Computed values

| crystal | space group | system | functional | result | measured |
|---|---|---|---|---|---|
| CdZnSiTe4 | I-4 | - | r2SCANh | theoretical smallest direct gap 1.81 eV; ρ 5.39 g/cm^3; E_compound − E_competing phases 35 meV per atom | - |
| Cs2GeO3 | P63 | - | DFT (PBEsol) | ρ 4.27 g/cm^3; E_compound − E_competing phases 19 meV per atom | - |
| tetragonal PtTi₃O₈ | P4̄2₁m, no. 113 | temperature: 300 | r2SCAN+U | κL along c at room temperature (r2SCAN+U, phonon BTE) 3.60 W/mK | - |
| hexagonal YGa₂ | P6/mmm, no. 191 | - | r2SCAN meta-GGA | volume per atom 20.8 Å³ per atom | volume 21.05 Å³/atom (diffraction) |
| orthorhombic TiGe₇O₁₆ | Cmmm, no. 65 | - | r2SCAN meta-GGA | E_form -1.99 eV/atom | - |
| Pb2CdS3 | P-3m1 | temperature: 600 | self-consistent phonons (a learned potential corrected by r2SCAN, on DFT's structure as the potential relaxed it when warm) | lowest temperature of dynamical stability from SCPH with an r2SCAN-corrected MLIP 0.0 K; anharmonicity score at 600 K for classical nuclei from SCPH with an r²SCAN-corrected ML potential 0.49 | - |
| tetragonal Li₂Zn₃Ge₃P₄S₄ | P4̄, no. 81 | temperature: 300 | Boltzmann equation in r2SCAN | Tr(κL)/3 at room temperature from DFT (r2SCAN) and the Boltzmann transport equation 14.02 W/mK; κ_lat along the lowest-conductivity axis (T = 300 K, r²SCAN) 5.54 W/mK; maximum-to-minimum directional phonon thermal conductivity ratio at room temperature from the r²SCAN functional 3.3; mean phonon Γ/ω (r2SCAN, 300 K) 0.9 %; coherence fraction κC/(κP + κC) at room temperature from r2SCAN BTE calculations 1.15 % | - |
| monoclinic Cs₄FeRuO₆ | P2/c, no. 13 | - | r2SCAN+U | K0 46 GPa | - |
| monoclinic Sr₃Ca₃HfSn₅O₁₈ | P2₁/m, no. 11 | - | HSE06 hybrid DFT | ρ 6.27 g/cm^3; E_compound − E_competing phases 74 meV per atom | - |
| Ti3O2N2 | Pmmm | - | r2SCAN meta-GGA | E_form -2.44 eV/atom | - |
| rutile TiO₂ | - | - | r2SCAN with independent particles and HSE06's gap, at long wavelengths | Δn(ω→0) in the IPA 0.194; static refractive index in the independent-particle approximation 2.44 | size of the birefringence 0.2871 (rutile, single crystal, at 589 nm, positive uniaxial), refractive index 2.71 (rutile, pigment) |
| B2 TaW | - | - | r2SCAN meta-GGA | current spin polarisation (positive for majority spin) 0.00 %; minimum plasma energy ħω_p over all directions 8.06 eV; largest plasma energy ħω_p along any direction 8.06 eV; ρλ product 6.2 10⁻¹⁶ Ω m²; ρλ figure of merit along the optimum axis 6.2 10⁻¹⁶ Ω m²; worst-axis ρλ product 6.2 10⁻¹⁶ Ω m² | - |